At the PET-MAD-S 1.6 (machine-learned potential) level, triclinic Rb2As2Cl3F5 (space group P1, triclinic) shows a volume of 25.7 Å^3/atom.
At the r2SCAN+rVV10 level, cubic Au4Mg3In5 (space group P-43m, cubic) shows a volume of 22.3 Å^3/atom.
At the r²SCAN level, orthorhombic ZrSi4C2Ge3 (space group Imm2, orthorhombic) shows a volume of 16.9 Å^3/atom.
According to PBEsol, GeSi2 (space group P-3m1) has a volume of 20.8 Å^3/atom.
According to GFN1-xTB (tight binding), In2Al2As3P (space group R3m) has a volume of 23.9 Å^3/atom.
At the r2SCAN+D3(BJ) level, LaSeBr (space group P4/nmm) shows a volume of 27.3 Å^3/atom.
At the PBEsol level, hexagonal YHfPt4Ga2 (space group P-6m2, hexagonal) shows a volume of 17.6 Å^3/atom.
At the PET-OMat-S+D3(BJ) (machine-learned potential) level, Bi2OS2 (space group P4/nmm) shows a volume of 21.6 Å^3/atom.
According to optPBE-vdW, monoclinic Nb3Ge5As (space group C2, monoclinic) has a volume of 16.8 Å^3/atom.
Experiment gives Rb2HfF6 (P-3m1) a volume of 17.43 Å³/atom (diffraction). According to PET-MAD-S 1.6 (machine-learned potential), trigonal Rb2HfF6 (space group P-3m1, trigonal) has a volume of 17.0 Å^3/atom.
According to PET-OMat-S (machine-learned potential), trigonal Cd2SnS2Se (space group P3m1, trigonal) has a volume of 23.2 Å^3/atom.
According to r²SCAN, MgZn3O4 (space group P-43m) (at 8 GPa) has a volume of 11.3 Å^3/atom.
At the PET-MAD-S 1.6 (machine-learned potential) level, tetragonal CsRbTe (space group P4/nmm, tetragonal) (under biaxial strain of +1.5% in the (001) plane) shows a volume of 56.5 Å^3/atom.
According to r²SCAN, hexagonal Mg3Sr3As4P2 (space group P-62m, hexagonal) has a volume of 25.0 Å^3/atom.
At the PET-OMat-S (machine-learned potential) level, orthorhombic CdSiAsN (space group I212121, orthorhombic) shows a volume of 18.2 Å^3/atom.
At the r2SCAN+rVV10 level, orthorhombic HfZr2N2 (space group Immm, orthorhombic) shows a volume of 14.3 Å^3/atom.
At the PET-OMAD-S+D3(BJ) (machine-learned potential) level, orthorhombic Ca2CdSbBi (space group Cmc21, orthorhombic) shows a volume of 27.4 Å^3/atom.
Measurements on unstrained LuTaO4 (P2/c) find a volume of 11.92 Å³/atom (diffraction). According to PBEsol, M-type LuTaO4 (space group C2/c) (-0.8% biaxial strain in the (001) plane) has a volume of 11.6 Å^3/atom.
At the LDA level, trigonal Sc3HfSn2C2 (space group P3m1, trigonal) shows a volume of 17.0 Å^3/atom.
Measurements on ZnNi (Pm-3m) find a volume of 12.30 Å³/atom (diffraction). According to r²SCAN, ZnNi (space group R-3m) has a volume of 12.4 Å^3/atom.
At the HSE06 level, Sr2WO5 (space group C2/c) (-2.4% biaxial strain in the (001) plane) shows a volume of 14.2 Å^3/atom.
At the vdW-DF3-opt2 level, rhombohedral ZnGa (space group R-3m, rhombohedral) shows a volume of 16.4 Å^3/atom.
When TaO2 (I41/a) is measured, the volume is 11.31 Å³/atom (diffraction). According to PBEsol, rutile TaO2 (space group P42/mnm) has a volume of 11.6 Å^3/atom.
According to r²SCAN, Ti4InO2S (space group P-6m2) has a volume of 13.4 Å^3/atom.